Calculated properties

| Formula | Space group | System | Functional | Remark | Result | measured |
|---|---|---|---|---|---|---|
| Ba2HfZrO6 | No. 123 | - | r²SCAN | - | volume 14.7 Å³ per atom | - |
| Sc2TaNbN4 | No. 156 | (11-20) plane strained biaxially by +1.2% | GGA-PBE | - | strain normal to the (11-20) plane -0.663 % | - |
| Sr3CdFe2O6 | No. 12 | +1.6% biaxial (100) strain at constant perpendicular cell length | PW91 | doubtful | density of states within about 0.4 eV of the Fermi level 0.273 states/eV per atom; spin polarisation near the Fermi level -53.79 % | - |
| elemental tin (Sn) | No. 206 | - | GGA-PBEsol | - | volume 31.4 Å³ per atom | Sn (I41/amd): volume = 27.05 Å³/atom (diffraction) |